The neutral point defect V_N (site 3 of 8) in ordered Ge0.5Si2.5N4 (space group Pm) (42-atom supercell, referenced to the pure elements) was studied in SevenNet-0 (machine-learned potential), where its formation energy equals 5.5 eV.
Within MACE-MPA-0 (machine-learned potential), NbCoCu (space group Imma) is found to have a bulk modulus of 206 GPa.
A film, in (110) orientation, of Mg2Pb (thickness ~10 Å, Sn replacing the outermost Pb atoms) was studied in r²SCAN, where its ionization potential equals 3.7 eV.
Within r2SCAN+rVV10, a two-dimensional (2D) nanosheet of GeSb2S2Te2 (space group R3m) (2 monolayers) (remark: doubtful: the k-points may have missed a band edge, or a crossing of bands) is found to have an ionization potential of 3.8 eV.
Within GGA-PBE, the (11-20) face of HfTa (space group R-3m) (film thickness 9.1 Å) (remark: doubtful: it includes the strain energy of another functional's geometry) is found to have a surface energy of 2.0 J/m2.
Within GGA-PBEsol, the (10-10) face of ZrN (space group P6_3/mmc) (film thickness 11.0 Å) is found to have a mean distance to the nearest neighbour of 2.240 Å, a distance between the film's outermost nuclei of 9.476 Å and a shortest distance between two atoms of 2.169 Å.
The (001) face of diamond cubic Si (space group Fd-3m) (H-terminated 8.2 Å slab) was studied in WC, where its calculated band gap equals 1.4 eV. As measured, bulk Si (diamond structure, Fd-3m) has a band gap of 1.12 eV.
alpha-GeS was studied in GGA-PBE (remark: doubtful), where its hole mass (harmonic mean over directions) equals 0.444 m_e. In the lab, GeS (Pnma) shows a hole mass of 1.59 m_e (orthorhombic layered, along b, 77 K, ARPES).